Simulation summary

Mo2TaHfSi4 (space group Pmmm) / DFT-PBE / volume: 16 Å³/atom
Pd2TeSeS2, sheet, -1% biaxial strain in its plane / DFT-r2SCAN (remark: doubtful) / electron affinity: 3.9 eV
ordered PbZr0.5Ti0.5O3 (space group R3m) / DFT-HSE06 / calculated smallest direct gap: 4.235 eV
calomel (mercury(I) chloride) / DFT (LDA) / calculated band gap: 2.0 eV; vs lab value: band gap = 3.5 eV
orthorhombic ZnSiN2 (space group Pna21), +1% biaxial strain in the (001) plane / PBE+D3(BJ)+U / volume: 10 Å³/atom
molybdenum diselenide (space group Pa-3), same cell size and shape as RuSe2 / DFT-PBEsol / net magnetic moment: 0.4 μB/atom
HfTaC2 (space group P-6m2) / DFT-PBE / volume: 14 Å³/atom
MoW2ZrN4 (space group P2/m), uniaxially strained by +1.6% along [100], zero transverse strain / DFT-PBEsol / mean distance to the nearest neighbour: 2.181 Å / shortest distance from Zr to its first shell of neighbours: 2.266 Å / longest distance from Zr to its first shell of neighbours: 2.267 Å
AlYN2 (space group P4/mmm) / DFT-PBEsol / bulk modulus: 186 GPa
wurtzite gallium phosphide (space group P63mc) / GFN1-xTB (tight binding) / volume: 23 Å³/atom; vs lab value: GaP (F-43m): volume = 20.24 Å³/atom (diffraction)
beta-antimony(III) oxide, +3% isotropic strain within the (001) plane / MACE-MPA-0 (machine-learned potential) / energy relative to the unstrained cell: 5.365 meV/atom / mean in-plane stress, positive in tension: 1.409 GPa
MoNbSe4 (space group Cm), +0.75% uniaxial deformation along [100] / r²SCAN+D3(BJ) / volume: 21 Å³/atom